DFT results

| compound | space group | system | lab value | theory | remark | result |
|---|---|---|---|---|---|---|
| GaZr4N3 | P63/mmc | - | - | DFT-HSE06 | - | theoretical energy gap 0.0 eV |
| CdAlSbTe(112̄0) surface | R3m | - | - | band alignment in G0W0 (on r2SCAN's bands) | - | EA (G0W0, most stable surface) 3.87 eV |
| LaAu₃Si₂ | C2/m | - | - | r2SCAN+rVV10 | - | shear modulus 33 GPa; Young's modulus 91 GPa |
| PbAl₂O₄ | Ama2 | ion: O, by: vacancy, directions: 3 | - | r2SCAN (on a learned potential's structures, which DFT didn't relax again where its forces were small, with any size correction from that potential's own relaxations) | here with no correction for the supercell's size | Em (O vacancy, 3D) 1.76 eV |
| K₂PbO₂ | P1̄ | - | - | r2SCAN+rVV10 | - | formation energy per atom -1.4 eV atom⁻¹ |
| monoclinic perovskite BiScO₃ | - | - | - | the study of doping limits (r2SCAN, against HSE06's band edges) | - | p-type Fermi level limit above Ev 1.20 eV |
| La₅Pd₂Sb | I4/mcm | - | - | DFT-r2SCAN | the magnetic order is undecided | largest atom-resolved magnetic moment 0.08 μB; saturation magnetic polarisation Js 0.04 T; magnitude of the spin polarisation P at the Fermi energy 1 %; magnetic energy difference ΔE = E_other − EFM (lowest-energy other order) 4 meV per magnetic atom |
| Na₂ZnGe₃(201̄) surface | Cm | - | - | DFT-r2SCAN | on the Na side of (20−1), N next to Na and Zn, H to Ge | DFT-r2SCAN energy of side-by-side NH₃ dissociation products -0.15 eV |
| Zr₅Si₂Bi₂ | Cmce | - | - | DFT-r2SCAN | - | formation energy per atom -0.8 eV atom⁻¹ |
| Sr₂Au₆Ga₃ | R3̄c | - | - | RPBE | - | RPBE adsorption energy of CO -0.19 eV |
| Cu₂CdGeTe₃Se | Cm | Cu interstitial | - | the study of a defect (r2SCAN+rVV10, against HSE06's band edges) | - | defect formation energy at mid-gap under the most favorable growth conditions 1.06 eV; formation energy of the interstitial with the Fermi level at midgap, referenced to the pure element 0.93 eV |
| B19 TiPd | - | - | TiPd (Pm-3m): volume = 16.08 Å³/atom (diffraction) | DFT-r2SCAN | - | cell volume per atom 16 Å^3/atom |